{"compound": "CaCuSi3", "space_group": "I4mm", "method": "r2SCAN meta-GGA", "density of states within about 0.2 eV of the Fermi energy [states/eV per atom]": 0.183, "direction-averaged Drude plasma frequency [eV]": 5.773, "ω_p (basal plane) [eV]": 6.809, "c-axis Drude plasma frequency [eV]": 2.695, "direction-averaged resistivity scaling figure of merit (ρ_0λ) [10⁻¹⁶ Ω m²]": 17.41, "ρλ perpendicular to the c-axis [10⁻¹⁶ Ω m²]": 13.03}
{"compound": "Na2MgSbH", "space_group": "P4/mmm", "method": "vdW-DF2", "density of states within about 0.2 eV of the Fermi energy [states/eV per atom]": 0.171}
{"compound": "HfPtPdCu", "space_group": "I-4m2", "system": "(001) plane strained biaxially by +2.4%, remaining dimensions unchanged", "method": "rMS-RPBEl", "density of states within about 0.2 eV of the Fermi energy [states/eV per atom]": 0.371, "average Fermi velocity [10⁵ m/s]": 5.529, "strain energy [meV/atom]": 20.22, "direction-averaged in-plane stress σ_ip (positive for tension) [GPa]": 8.988}
{"compound": "tetragonal perovskite SRO", "space_group": "I4/mcm", "system": "uniaxial strain ∥ [001]: +2%", "method": "r2SCAN+SOC", "density of states within about 0.2 eV of the Fermi energy [states/eV per atom]": 0.259, "largest on-site spin moment [μB]": 1.440, "highest atom-resolved orbital moment m_L in absolute value [μB]": 0.033, "measured": "unstrained SrRuO3 (Pnma): ordered moment = 1.4 μB (for Ru, neutron powder diffraction)"}